Simulation summary

Task: estimate the LDA result for the Bi_Sn defect (site 2 of 2) in Sn2PbO3 in P2_1/m, no. 11 (1 in 8).
Answer: DOS within ~0.4 eV of EF 0.090 states/eV per atom

Task: estimate the HSE06@PBE result for a nanosheet of GaInSe2 in R3m, no. 160 (1 layer) (remark: doubtful).
Answer: electron affinity χ 3.97 eV

Q: What does r2SCAN give for a (11-20) film of NiCu (about 7 Å thick ({110} on the underlying cubic axes))?
A: The DOS within ~0.2 eV of EF is 0.751 states/eV per atom, the spin polarization near the Fermi level is -60.18 % and the largest atomic spin magnetic moment is 0.687 μ_B.

Q: What does MACE-MPA-0+D3(BJ) (machine-learned potential) give for O substituting for N (next to 1 In, 2 Sc and 3 Y) in Y2ScInN4 in I-4m2 (1 in 16)?
A: The ΔE_sub is -3.42 eV.

Q: What does PBEsol give for Al6As3PSb2 in C2, no. 5 (remark: doubtful)?
A: The static dielectric constant ε0 is 12.3.

Q: What does PET-OMat-S (machine-learned potential) give for Ni4Pt3 in C2/m, no. 12?
A: The average volume per atom is 13.1 Å3/atom.

Q: What does HSE06@PBE give for the (010) face of AlGaInP3 in Imm2, no. 44 (5.9 Å film)?
A: The electron affinity χ is 4.73 eV.

Q: What does WC give for the (100) face of Au3Pd in I4/mmm, no. 139 (4.1 Å film)?
A: The DOS within ~0.2 eV of EF is 0.472 states/eV per atom.

Q: What does PBE give for the (110) face of Cu3Fe in P4/mmm, no. 123 (5.4 Å film)?
A: The DOS within ~0.2 eV of EF is 0.763 states/eV per atom, the spin polarization near the Fermi level is -53.00 % and the largest atomic spin magnetic moment is 2.924 μ_B.

Task: estimate the PBEsol result for the neutral V_O defect in SbFeO3 in R3m, no. 160 (30-atom cell).
Answer: average outward movement of the atoms coordinating the defect site 0.317 Å and maximum change in position of a host atom 0.611 Å

Q: What does PBE give for Ga substituting for Si (site 3 of 5) in Si5Ge4Sn in Imm2 (10% Ga)?
A: The lattice parameter along the a axis is 4.013 Å, the b-axis length is 4.022 Å, the unit-cell edge length c is 28.88 Å, the mean distance between the dopant and its 4 nearest neighbours is 2.441 Å and the atomic volume change ΔΩ/Ω0 is 0.921 %.

Task: estimate the HSE06 result for the P_Se defect in a sheet of HfSe2 (hafnium(IV) selenide) (under -0.8% of biaxial strain in its plane, 7.14% P) (remark: doubtful: the cells may be in different spin or electronic states, so their differences needn't come from the stated change).
Answer: computed largest spacing between adjacent energy levels near the Fermi level 0.933 eV

Q: What does PBEsol give for GaInAlScO6 in R3, no. 146?
A: The average volume per atom is 10.6 Å3/atom.

Experiment gives Bi2Te3 (R-3m) an ionisation energy of 5.3 eV (photoemission threshold).
Task: estimate the PBE+D3(BJ) result for a nanosheet of Bi2Te3 (dibismuth tritelluride) in R-3m, no. 166 (3 layers).
Answer: ionization potential (IP) 4.88 eV

Q: What does PBE give for the neutral V_Si defect (next to 2 Hf, 9 Si, 2 Ti and 1 W) in WTiHf2Si8 in C222, no. 21 (24-atom cell)?
A: The DOS within ~0.4 eV of EF is 0.352 states/eV per atom.

Q: What does r2SCAN give for the (0001) face of Ni3Hf in R-3m, no. 166 (6.3 Å film)?
A: The WF is 4.64 eV.

When V (Im-3m) is measured, the band gap is 0 eV (a metal, no gap).
Task: estimate the LDA (VWN) result for V in Im-3m.
Answer: computed VBM–CBM gap 0.00 eV

Q: What does PBE give for GaAl5Sb6 in Pmm2?
A: The average volume per atom is 30.2 Å3/atom.

Task: estimate the PET-OMat-S (machine-learned potential) result for the (001) face of NiCoAs2 in Pnnm, no. 58 (5.4 Å film).
Answer: γ_surf 1.11 J m-2

Q: What does HSE06@PBE give for CuAu-ordered AlGaN2 in P-4m2, no. 115?
A: The computed largest spacing between adjacent energy levels near the Fermi level is 4.170 eV and the computed electronic gap between occupied and empty levels is 4.170 eV.

Experimentally, NbSe2 (P63/mmc) has a work function of 5.9 eV.
Q: What does r2SCAN give for a nanosheet of 1T-niobium(IV) selenide (3 layers)?
A: The WF is 5.10 eV.

Task: estimate the PBE result for the (11-20) surface of In3NAsSb in P3m1 (6.3 Å film).
Answer: electron affinity χ 4.49 eV

Task: estimate the r2SCAN result for a neutral Ti vacancy in TiRuO4 in P-421m (24-atom cell, from the pure elements).
Answer: formation energy 10.48 eV

Task: estimate the r2SCAN result for L12 Pd3La in Pm-3m, no. 221.
Answer: mean Fermi speed 7.873 10⁵ m/s